Crystal & Symmetry & System & Method & Remark & Calculated lowest direct band-gap energy E_dir [eV] & expt. \\
\hline
MoSeTe & P63mc & - & MS2 & - & 1.259 & - \\
wurtzite gallium nitride & P6₃mc & +1% isotropic strain within the (0001) plane & GW (G0W0 from PBE) & - & 2.971 & unstrained GaN (P63mc): band gap 3.36 eV (bulk) \\
ordered Zr₀.₅Ti₀.₅O₂ & P2/c & -2.4% isotropic strain within the (001) plane & DFT (PBE) & - & 3.129 & unstrained Zr0.5Ti0.5O2 (alloy, Pbcn): band gap 3.65 eV (diffuse reflectance at room temperature) \\
gallium telluride & - & 2D sheet, +1% in-plane uniaxial strain perpendicular to the shortest lattice vector & PW91 & - & 1.923 & - \\
ordered Sn₀.₅Ge₀.₅O & P4/nmm & +1.5% isotropic strain within the (001) plane & HSE06@PBE & - & 2.593 & - \\
Mg₂Pb₃Se₅ & I4/mmm & uniaxial strain ∥ [100]: +1.6% & HSE03 & - & 1.029 & - \\
MgZnHf2O6 & R3 & -1.6% biaxial strain in the (0001) plane & HSE06@PBE & - & 6.652 & - \\
AlLuO₆Sc₂ & P-6m2 & - & optB88-vdW & - & 3.542 & - \\
Ga5AlSb6 & Cm & - & DFT (PBEsol) & - & 0.161 & - \\
WMoSe2Te2 & P3m1 & - & HSE06 hybrid DFT & - & 1.715 & - \\
InGa2AlP4 & Cm & +1.5% shear strain between [010] and [001] & DFT (PBEsol) & - & 1.058 & - \\
ordered SnS₁.₅Se₀.₅ & Imm2 & uniaxial strain ∥ [100]: -2.4% & HSE06@PBE & - & 1.221 & - \\
O₆PbSnSr₂ & Fm-3m & - & HSE06 hybrid DFT & - & 1.062 & - \\
18H-silicon carbide & - & -1% isotropic strain within the (11-20) plane & DFT (PBEsol) & - & 2.991 & unstrained SiC (3C, F-43m): smallest direct gap 6.0 eV (298 K) \\
Hf₂O₇Pb₃ & I4/mmm & external pressure of 1.5 GPa & HSE06 hybrid DFT & - & 3.053 & - \\
NaCl-type lithium bromide & - & external pressure of 10 GPa & GW (G0W0 from PBE) & - & 8.255 & LiBr (NaCl structure, Fm-3m) at ambient pressure: band gap 7.6 eV \\
Al₂O₆ScY & P-3m1 & external pressure of 10 GPa & DFT-LDA & - & 4.739 & - \\
Cd₃Hg₃SSe₅ & P3m1 & - & HSEsol & - & 0.340 & - \\
tungsten trisulfide & P4/ncc & - & DFT-LDA & - & 0.896 & - \\
AgAlO2 & P63/mmc & at 8 GPa & optB88-vdW & - & 2.583 & - \\
copper(I) iodide & P3m1 & - & DFT-LDA & - & 1.365 & CuI (F-43m): band gap 3.1 eV (approximate value) \\
ZrSi2O6 & C222 & - & PW91 & - & 5.340 & - \\
magnesium aluminate & Imma & - & HSE06@PBE & - & 6.584 & - \\
Ru4GeSi3 & R3 & on the lattice of Ni4GeSi3 & DFT (PBE) & doubtful: the gap is so narrow that the bands may be crossed or inverted & 0.238 & - \\
cassiterite (tin dioxide) & - & +1.5% isotropic strain within the (001) plane & DFT (PBEsol) & - & 0.443 & unstrained SnO2 (tetragonal, P42/mnm): band gap 3.6 eV \\
ordered MoSe₀.₅Te₁.₅ & P3m1 & external pressure of 2 GPa & rev-vdW-DF2 & - & 0.909 & - \\
aluminum niobate & Imm2 & +1% isotropic strain within the (001) plane & HSE06@PBE & - & 5.714 & - \\
ordered Ga₀.₇₅Al₀.₂₅N & Pm & (001) in-plane biaxial strain of +2%, no out-of-plane cell relaxation & HSE06@PBE & - & 3.328 & Ga0.75Al0.25N (alloy, P63mc): band gap 3.95 eV (film, 106 nm, 300 K, spectroscopic ellipsometry) \\
w-boron arsenide & - & - & HSE06+D3(BJ) & - & 2.906 & BAs (zinc blende, F-43m): smallest direct gap 4.12 eV (300 K, spectroscopic ellipsometry) \\
BaAlSiH & P3m1 & - & revPBE & - & 1.215 & - \\
Ca3SiO & Imma & +2% biaxial strain in the (001) plane & HSE06@PBE & - & 0.805 & unstrained Ca3SiO (Imma): band gap 0.87 eV (powder, diffuse reflectance) \\
BaLa₂O₆Zr & P2₁/c & -3% strain along [010], no Poisson relaxation & DFT (PBEsol) & - & 2.483 & - \\